orthorhombic RuSb (Pnma, #62) | r2SCAN | lattice constant a: 5.875 Å | lattice constant b: 3.822 Å | lattice constant c: 6.593 Å | density: 9.998 g/cm³ | mean distance to the nearest neighbour: 2.620 Å | shortest distance from Sb to its first shell of neighbours: 2.620 Å [measured: a = 5.961, b = 3.702, c = 6.58 Å (diffraction, on the paper's own axes)]
monoclinic CaPdGa (P2$_{1}$/c, #14) | r2SCAN | lattice constant a: 5.908 Å | lattice constant b: 5.797 Å | lattice constant c: 7.931 Å | density: 5.779 g/cm³ | mean distance to the nearest neighbour: 2.657 Å | β of the conventional cell: 113.8 °
orthorhombic AgInTeS (I2$_{1}$2$_{1}$2$_{1}$, #24), -2% uniaxial deformation along [100] | r2SCAN | lattice constant a: 5.961 Å | lattice constant b: 6.375 Å | lattice constant c: 12.12 Å | density: 5.513 g/cm³ | mean distance to the nearest neighbour: 2.597 Å | shortest distance from Te to its first shell of neighbours: 2.775 Å
monoclinic RbAsF$_{4}$ (C2, #5) | PBEsol | lattice constant a: 8.003 Å | lattice constant b: 4.722 Å | lattice constant c: 6.479 Å | density: 3.455 g/cm³ | mean distance to the nearest neighbour: 2.013 Å | β of the conventional cell: 111.9 °
Ti$_{2}$InN MAX phase, biaxial ε$_{∥}$ = -1.5%, (0001) plane | r2SCAN | lattice constant a: 3.027 Å | lattice constant c: 14.20 Å | density: 6.622 g/cm³ | mean distance to the nearest neighbour: 2.309 Å | shortest distance from Ti to its first shell of neighbours: 2.088 Å | longest distance from Ti to its first shell of neighbours: 2.088 Å [measured: unstrained Ti2InN (P63/mmc): a = 3.074, c = 13.975 Å (powder XRD), density = 6.54 g/cm³ (theoretical density from lattice parameters)]
orthorhombic Y$_{4}$GeBiSe$_{2}$ (Imma, #74), pressurized to 1.5 GPa | r2SCAN | lattice constant a: 8.353 Å | lattice constant b: 8.382 Å | lattice constant c: 11.84 Å | density: 6.372 g/cm³ | mean distance to the nearest neighbour: 2.918 Å | shortest distance from Se to its first shell of neighbours: 2.905 Å
Au2Rb5KBr4 (C2/m, monoclinic) | HSE06 | lattice constant a: 8.546 Å | lattice constant b: 14.85 Å | lattice constant c: 8.545 Å | density: 3.839 g/cm³ | mean distance to the nearest neighbour: 3.445 Å | β of the conventional cell: 109.7 °
trigonal Ta$_{2}$WMoN$_{4}$ (P3m1, #156), pressurized to 8 GPa | r2SCAN | lattice constant a: 2.862 Å | lattice constant c: 11.55 Å | density: 14.14 g/cm³ | mean distance to the nearest neighbour: 2.166 Å | shortest distance from Mo to its first shell of neighbours: 2.178 Å | longest distance from Mo to its first shell of neighbours: 2.257 Å
orthorhombic NbMo$_{2}$Pt$_{2}$Al$_{4}$ (C222, #21), pressurized to 4 GPa | r2SCAN | lattice constant a: 4.718 Å | lattice constant b: 8.425 Å | lattice constant c: 6.897 Å | density: 9.484 g/cm³ | mean distance to the nearest neighbour: 2.621 Å
monoclinic Ta$_{2}$SnO$_{6}$ (C2/m, #12), biaxial ε$_{∥}$ = -2.4%, (001) plane | r2SCAN | lattice constant a: 9.776 Å | lattice constant b: 3.760 Å | lattice constant c: 7.557 Å | density: 7.503 g/cm³ | mean distance to the nearest neighbour: 1.941 Å | shortest distance from Sn to its first shell of neighbours: 2.481 Å
PtNiGe2 (Pm), +2.4% biaxial strain in the (100) plane | r2SCAN | lattice constant a: 5.857 Å | lattice constant b: 3.667 Å | lattice constant c: 11.36 Å | density: 10.87 g/cm³ | mean distance to the nearest neighbour: 2.415 Å | shortest distance from Ge to its first shell of neighbours: 2.371 Å
Pu2C3-type diyttrium tricarbide | r2SCAN | lattice constant a: 8.243 Å | density: 5.072 g/cm³ | mean distance to the nearest neighbour: 1.803 Å | longest distance from Y to its first shell of neighbours: 2.817 Å [measured: a = 8.198 Å (Pu2C3 type, polycrystal, 298 K, powder X-ray diffraction), density = 5.09 g/cm³ (Pu2C3 type, X-ray density; prepared at 70 kbar, 1300 C, X-ray diffraction)]